Computed values

Within r2SCAN meta-GGA, Pd3Hf2 (space group Cmcm, no. 63) is found to have a cell volume per atom of 17.4 A^3/atom.

Mo3Mn8Ir (space group P3m1) was studied in r2SCAN meta-GGA, where its cell volume per atom equals 13.2 A^3/atom.

NHXeSF11As (space group P-1, no. 2) was studied in r²SCAN+rVV10, where its cell volume per atom equals 13.2 A^3/atom.

Ac2H4Se (space group R-3m) was studied in r2SCAN meta-GGA, where its cell volume per atom equals 17.4 A^3/atom.

Within r2SCAN meta-GGA, AuIrNi (space group P4/nmm, no. 129) is found to have a cell volume per atom of 14.2 A^3/atom.

Within r²SCAN+rVV10, SbHBrCl6 (space group P1, no. 1) is found to have a cell volume per atom of 29.2 A^3/atom.

Within r²SCAN+rVV10, Tm2DyNa3Te6 (space group C2/m, no. 12) is found to have a cell volume per atom of 30.5 A^3/atom.

Within r2SCAN meta-GGA, Y8IrGa2 (space group C2/m) is found to have a cell volume per atom of 26.9 A^3/atom.

VPdMnSe4 (space group Cm, no. 8) was studied in r2SCAN meta-GGA, where its cell volume per atom equals 20.3 A^3/atom.

AgZnPO4 (space group P21) was studied in r2SCAN meta-GGA, where its cell volume per atom equals 13.2 A^3/atom. As measured, AgZnPO4 (P21/c) has a volume of 14.08 Å³/atom (296 K, diffraction).

Ga3Cu4La2Ge (space group P-4m2, no. 115) was studied in r2SCAN meta-GGA, where its cell volume per atom equals 18.3 A^3/atom.

Within r2SCAN meta-GGA, Re2SbO6 (space group C2/c, no. 15) is found to have a cell volume per atom of 12.1 A^3/atom.

Within r2SCAN meta-GGA, Ga2NiSc8 (space group C2/m, no. 12) is found to have a cell volume per atom of 21.0 A^3/atom.

Within r2SCAN meta-GGA, ZnNiMg14 (space group Amm2, no. 38) is found to have a cell volume per atom of 20.7 A^3/atom.

UTl2Br5Cl (space group I4mm, no. 107) was studied in r²SCAN+rVV10, where its cell volume per atom equals 33.4 A^3/atom.

Within r2SCAN meta-GGA, BaAu2Ga5 (space group Immm) is found to have a cell volume per atom of 20.8 A^3/atom.

Within r2SCAN meta-GGA, SnBiO2F (space group P2_1/m, no. 11) is found to have a cell volume per atom of 17.0 A^3/atom.

Within r2SCAN meta-GGA, Mg2CoIn8 (space group P4/mmm) is found to have a cell volume per atom of 22.7 A^3/atom.

Within r²SCAN+rVV10, InPd5Se2 (space group I4/mmm, no. 139) is found to have a cell volume per atom of 18.1 A^3/atom.

YZnAsO (space group R-3m) was studied in r2SCAN meta-GGA, where its cell volume per atom equals 17.4 A^3/atom.

Gd3Pt (space group Pnma) was studied in r2SCAN meta-GGA, where its cell volume per atom equals 28.9 A^3/atom.

Within r2SCAN meta-GGA, Ni5Sr (space group P6/mmm, no. 191) is found to have a cell volume per atom of 14.2 A^3/atom.

Within r2SCAN meta-GGA, PaCsF6 (space group R-3, no. 148) is found to have a cell volume per atom of 19.3 A^3/atom.

Within r²SCAN+U, Fe5P6TeO24 (space group P1) is found to have a cell volume per atom of 12.4 A^3/atom.